Q: What does HSE06 give for MoO2 (space group P31m)?
A: The volume is 13.8 Å³/atom.
As measured, MoO2 (P21/c) has a volume of 10.96 Å³/atom (diffraction).

Task: estimate the r2SCAN result for NbTiScB₆ (space group P6mm).
Answer: volume 9.2 Å³/atom

Task: estimate the r2SCAN result for MoIn₂O₆ (space group Pbcn).
Answer: volume 12.1 Å³/atom

Q: What does r2SCAN give for K3AlO3 (space group C2/m)?
A: The volume is 17.1 Å³/atom.

Q: What does PBEsol give for TaMg₅N₄ (space group P2/c)?
A: The volume is 12.7 Å³/atom.

Task: estimate the r2SCAN result for BeNi₂ (space group I4/mcm).
Answer: volume 9.3 Å³/atom

Task: estimate the r2SCAN+rVV10 result for 1T-PtS₂.
Answer: volume 18.7 Å³/atom
In the lab, it shows a volume of 18.26 Å³/atom (diffraction).

Task: estimate the r2SCAN result for Nb₆HgS₈ (space group P3̄).
Answer: volume 18.4 Å³/atom